Simulation summary

DFT-LDA predicts that beta-cristobalite SiO2 (Fd-3m, No. 227) (+3% uniaxial strain along [111]) has a theoretical smallest direct gap of 5.135 eV. When unstrained SiO2 (P42/mnm) is measured, the optical gap is 8.75 eV (single crystal, 290 K, optical absorption threshold).

r2SCAN+SOC gives beta-tungsten oxide (W10O29) (+2.4% shear strain between [001] and [010]) an electronic density of states near the Fermi level (within about 0.4 eV) of 0.107 states/eV per atom.

DFT-LDA predicts that W3ZrS8 (P-6m2, No. 187) has a stiffness matrix element C33 of 75.30 GPa, a stiffness matrix element C44 of 17.20 GPa and a ν (Hill average) of 0.258.

revTPSS predicts that Ta6Mo (I4/mmm) (at 6 GPa) has an electronic density of states near the Fermi level (within about 0.2 eV) of 1.149 states/eV per atom.

PET-MAD-S 1.6 (machine-learned potential) predicts that RaSb2O6 (P-31m) (-1.5% biaxial strain in the (0001) plane) has an elastic strain energy of 5.139 meV atom⁻¹ and a half-trace of the in-plane stress tensor (compression negative) of -3.367 GPa.

rev-vdW-DF2 gives Fe3Pd (P2/m, No. 10) a theoretical energy band gap of 0.00 eV.

r2SCAN meta-GGA predicts that InGa3P4 (P-4m2, No. 115) has a V/N of 21.5 Å³/atom.

AM05 predicts that V (Im-3m, No. 229) (-2% biaxial strain in the (111) plane) has a V/N of 12.8 Å³/atom. Experimentally, unstrained V (Im-3m) has a volume of 13.85 Å³/atom (diffraction).